DFT results

formula & space group & system & method & remark & result & experiment \\
\hline
delafossite CuYO$_{2}$ & R$\bar{3}$m, rhombohedral & phosphorus-for-oxygen substitution, 1 in 26 & HSE & doubtful: the run may have ended in a false, metastable or unconverged electronic or spin state & calculated widest gap near the Fermi level 2.576 eV; calculated gap between filled and empty levels 0.000 eV & undoped CuYO2 (phase not stated): optical gap 3.5 eV \\
Ag4Bi3SbO4S4 & I4mm & - & HSE06+D3 & - & volume 17.2 Å³/atom & - \\
Ga$_{2}$CoTi & - & (001)-oriented film, about 9 Å thick (on the ordered crystal's own axes), with In for the outermost Ga & DFT-LDA & - & density of states within about 0.2 eV of the Fermi level 0.516 states/eV per atom & - \\
trigonal TlBaAs & P3m1, trigonal & - & PET-OMat-S (machine-learned potential) & without LO-TO splitting & highest zone-center phonon 131 cm-1 & - \\
tetragonal ZnAg$_{2}$AsS$_{4}$ & I$\bar{4}$, tetragonal & neutral zinc vacancy, 32-atom cell, from the pure elements & MACE-MPA-0 (machine-learned potential) & - & formation energy 1.18 eV & - \\
(0001)-oriented rhombohedral CuCo$_{2}$Sc$_{4}$ surface & R$\bar{3}$m, rhombohedral & 21.1 Å film & r2SCAN+rVV10 & - & density of states within about 0.2 eV of the Fermi level 0.701 states/eV per atom & - \\
tetragonal ZnPd$_{6}$W & P4/mmm, tetragonal & neutral antisite tungsten on the zinc sublattice, 32-atom cell, from the pure elements & r²SCAN & - & formation energy 3.02 eV & - \\
Ni3CuS8 & R-3 & Zn substituting for Ni, 1 in 6 & r²SCAN & - & spin polarisation near the Fermi level 43.71 %; net spin moment of the cell 8 μB; largest spin moment on one atom 1.301 μB & - \\
orthorhombic Sn$_{4}$CuPd & Fmmm, orthorhombic & silver-for-copper substitution, 1 in 4 & HSE12 & - & density of states within about 0.4 eV of the Fermi level 0.326 states/eV per atom & - \\
orthorhombic Pt$_{5}$Ag$_{3}$Mn & Imm2, orthorhombic & - & r²SCAN & doubtful: it includes the strain energy of another functional's geometry & formation energy -0.12 eV/atom & - \\
rhombohedral AlMg$_{3}$Ba$_{2}$ & R$\bar{3}$m, rhombohedral & tin-for-aluminum substitution, 1 in 4 & r²SCAN & - & density of states within about 0.4 eV of the Fermi level 0.739 states/eV per atom & - \\
(11$\bar{2}$0)-oriented rhombohedral Al$_{4}$NiRh$_{2}$ surface & R$\bar{3}$m, rhombohedral & 10.3 Å film & HSE & - & calculated band gap 0.00 eV & - \\
Fr5CuO2Po & P4/mmm & Cl substituting for Po, 1 in 4 & GGA-PBEsol & - & substitution energy -0.76 eV & - \\
trigonal Al$_{2}$Ir$_{3}$Mn & P$\bar{3}$m1, trigonal & - & GGA-PBEsol & - & bulk modulus 249 GPa & - \\
Sc3InGaN5 & Imm2 & - & GW (G₀W₀@r2SCAN) & - & calculated widest gap near the Fermi level 2.018 eV; calculated gap between filled and empty levels 2.018 eV & - \\
(0001)-oriented hexagonal manganese metal surface & P6$_{3}$/mmc, hexagonal & 15.9 Å film & DFT-LDA & - & calculated band gap 0.00 eV & bulk Mn (P4132): band gap 0 eV (a metal, no gap) \\
NbCaB$_{4}$ & - & (11$\bar{2}$0)-oriented film, about 8 Å thick & HISS & - & calculated band gap 0.00 eV & - \\
CdAs2 & P21/c & (001) surface, 12.3 Å film & r²SCAN & - & surface energy 0.47 J/m2 & - \\
trigonal Sn$_{2}$Pb$_{3}$MgS$_{6}$ & P3m1, trigonal & germanium-for-lead substitution (site 1 of 3), 1 in 9 & GGA-PBEsol & - & substitution energy 0.66 eV & - \\
(1 0 0)-oriented tetragonal Zn$_{5}$Pd$_{2}$Ir surface & I4/mmm, tetragonal & 7.8 Å film & HSE & doubtful & density of states within about 0.2 eV of the Fermi level 0.353 states/eV per atom & - \\
rhombohedral LaHCl$_{2}$ & R3m, rhombohedral & neutral lanthanum interstitial, 28-atom cell & r2SCAN+D3(BJ) & - & largest shift of a host atom 0.470 Å & - \\
orthorhombic In$_{3}$Sc$_{4}$N$_{7}$ & Immm, orthorhombic & neutral scandium vacancy (site 2 of 2), 28-atom cell, from the pure elements & r²SCAN & - & formation energy 9.61 eV & - \\
ZrTiSe4 & C2/m & sheet, 1 layer & rVV10 & - & density of states within about 0.2 eV of the Fermi level 0.203 states/eV per atom & - \\
tetragonal Bi$_{3}$Hf$_{4}$Sc$_{4}$As & I4mm, tetragonal & - & HSE & doubtful: it includes the strain energy of another functional's geometry & energy of mixing from ScHfBi and ScHfAs in the P4/nmm structure 29.40 meV/atom & - \\
rhombohedral Bi$_{2}$CuCs$_{5}$ & R$\bar{3}$m, rhombohedral & neutral cesium vacancy (14-fold site), 32-atom cell & optB88-vdW & - & calculated widest gap near the Fermi level 0.396 eV; calculated gap between filled and empty levels 0.000 eV & - \\
rhombohedral Cu$_{2}$YMg$_{4}$ & R$\bar{3}$m, rhombohedral & - & r²SCAN & - & volume 19.7 Å³/atom & - \\
Pb5Se3Te2 & Immm & neutral Pb vacancy (site 1 of 3), 30-atom cell, from the pure elements & DFT-LDA & - & formation energy 1.83 eV & - \\
tetragonal Bi$_{2}$Ni$_{2}$CeLa & P$\bar{4}$m2, tetragonal & - & HSE & - & largest spin moment on one atom 0.989 μB & - \\
(0 1 0)-oriented orthorhombic LiCs$_{2}$Sb surface & Cmcm, orthorhombic & 8.7 Å film & SG4 & - & calculated smallest direct gap 0.399 eV & - \\
delafossite silver indium oxide & R$\bar{3}$m, rhombohedral & scandium-for-silver substitution, 1 in 7 & HSE & doubtful: it includes the strain energy of another functional's geometry & substitution energy -2.45 eV & - \\
CoNi2Al4 & C2/m & (001) surface, 12.4 Å film & r²SCAN & - & mean distance to the nearest neighbour 2.404 Å; distance between the film's outermost nuclei 11.23 Å; shortest distance between two atoms 2.319 Å & - \\
Mo5Se9Te & Cm & - & MS-PBEl & doubtful: it includes the strain energy of another functional's geometry & formation energy -0.57 eV/atom & - \\